Calculated properties

1. tantalum niobium tungsten carbide (Ta₂Nb₃WC₄) (Pm): GGA-PBEsol average DOS within approximately ±0.4 eV of the Fermi level 0.447 states/eV per atom, modulus of rigidity (Hill average) 143.4 GPa, Young's modulus E in the Hill approximation 368.1 GPa, max. Γ phonon freq. (computed cell) 665.5 cm-1, ΔH_mix relative to TaNb₂C₂ (R3̄m) and TaW₂C₂ (R3̄m) -1.785 meV atom⁻¹, νH 0.284
2. TaMn2 (I4/mmm): vdW-DF-cx average DOS within approximately ±0.2 eV of the Fermi level 1.521 states/eV per atom, avg. Fermi velocity vF 2.390 10⁵ m/s
3. CsBiTe2 (R-3m): PET-OMAD-S (machine-learned potential) bulk modulus B 23 GPa
4. Li2CdGeSe2Te2 (Fmm2), +2% biaxial strain in the (010) plane, other dimensions held: M05 calculated band gap 2.43 eV
5. Ti2MoAl (P42/mmc): SCAN+rVV10 average DOS within approximately ±0.2 eV of the Fermi level 1.300 states/eV per atom
6. GaAl2N3 (P63mc), at 12 GPa: PET-OMat-S (machine-learned potential) volume per atom 10.4 Å³/atom
7. cadmium mercury zinc selenide (CdHg₄Zn₃Se₈) (R3m): Stillinger-Weber (force field) lowest ω_opt(Γ) (< 0 if imaginary) 18.18 cm-1
8. ThTeF₂ (Pmmn), -1.6% uniaxial deformation along [001]: Hartree-Fock volume per atom 20.5 Å³/atom
9. TaAg₃Se₂Te₂ (Cmm2): PET-MAD-S 1.6 (machine-learned potential) modulus of rigidity (Hill average) 9.92 GPa, Young's modulus E in the Hill approximation 25.35 GPa, νH 0.278, vL (polycrystal) 2.325 km/s, vt (polycrystal) 1.290 km/s, Debye temperature derived from elastic moduli 134.8 K
10. GaAl₃N₃Bi (P3m1): rVV10 (remark: without LO-TO splitting) highest phonon wavenumber at q = 0 (without LO–TO splitting) 722 cm-1
11. intermetallic Mo₂PtNi (Pmm2): PET-OMat-S (machine-learned potential) modulus of rigidity (Hill average) 100.3 GPa, Young's modulus E in the Hill approximation 264.6 GPa, νH 0.320, vL (polycrystal) 5.418 km/s, vt (polycrystal) 2.790 km/s, Debye temperature derived from elastic moduli 382.6 K
12. manganese cobalt germanide (Mn₂CoGe) (F4̄3m), -0.75% uniaxial deformation along [001]: r²SCAN lowest ω_opt(Γ) (< 0 if imaginary) 154.1 cm-1
13. SnGe (R-3m), at 1 GPa: r²SCAN calculated band gap 0.00 eV
14. Ag₃SO₄F (P4̄3m), -3% uniaxial deformation along [110]: DD-RSH-CAM calculated band gap 4.76 eV
15. HfAuIn (Cmcm): r²SCAN average DOS within approximately ±0.2 eV of the Fermi level 0.368 states/eV per atom, ΔE (vs. F4̄3m phase) 134.4 meV atom⁻¹
16. AlGa₄InNP₅ (Cm): HSE (remark: doubtful: it includes the strain energy of another functional's geometry) formation energy per atom -0.44 eV atom⁻¹
17. In2Ga2Se3Te (Cm): SevenNet-0+D3(BJ) (machine-learned potential) bulk modulus B 27 GPa
18. ZnSr₂BaSi₂O₈ (P3̄m1), (112̄0) biaxial strain, ε = -1.5%: r²SCAN lowest ω_opt(Γ) (< 0 if imaginary) 39.73 cm-1, mean high-frequency relative permittivity 3.281, directionally averaged long-wavelength refractive index 1.812
19. Al₄C₂SSe (I4̄), +5.4% [100]/[001] shear strain: DD-PBE0 calculated minimum vertical band gap 2.228 eV
20. intermetallic Sr₂PtCo₃ (R3̄m): r²SCAN net magnetic moment μ 0.72 μ_B/atom
21. Zr2TaNbGe2 (Immm), -3% biaxial strain in the (001) plane: HSE calculated band gap 0.00 eV
22. intermetallic MnNi₂ (Fd3̄m): r2SCAN+rVV10 (remark: not the ground state) volume per atom 11.9 Å³/atom
23. CaNbO3 (R3c): MACE-MPA-0 (machine-learned potential) lowest ω_opt(Γ) (< 0 if imaginary) 144.2 cm-1
24. barium palladium phosphide (BaPd₂P₄) (I4/mmm), in the unit cell of BaNi₂P₄: r²SCAN average DOS within approximately ±0.2 eV of the Fermi level 0.254 states/eV per atom
25. B-V₂O₅ (C2/c), +1.5% [001]/[010] shear strain: evGW0@PBEsol calculated minimum vertical band gap 3.332 eV; vs experimental value: unstrained V2O5 (Pmmn): smallest direct gap = 2.3 eV (powder, diffuse reflectance)
26. SnGeAs₂ (I4̄2d): vdW-DF3-opt1 average DOS within approximately ±0.4 eV of the Fermi level 0.344 states/eV per atom
27. lithium beryllium silicide (Li₂BeSi) (F4̄3m): GGA-PBEsol lowest ω_opt(Γ) (< 0 if imaginary) 341.2 cm-1, birefringence (ne − no) 0.000
28. intermetallic Sr₄Au₄In₃Ag (P1): GGA-PBEsol formation energy per atom -0.59 eV atom⁻¹
29. V₃Nb₃C₅N (P4/mmm): MACE-MPA-0 (machine-learned potential) (remark: without LO-TO splitting) highest phonon wavenumber at q = 0 (without LO–TO splitting) 652 cm-1
30. hafnium zirconium molybdenum nitride (HfZr₂MoN₄) (P3m1): RPA@r2SCAN formation energy per atom -1.29 eV atom⁻¹
31. CoK₂F₂Br₂ (C2/m), (001) biaxial strain, ε = +2%: GGA-PBEsol (remark: doubtful: two programs disagree under PBEsol) calculated band gap 0.23 eV
32. Na2HfF6 (P-31m): GGA-PBEsol bulk modulus B 43 GPa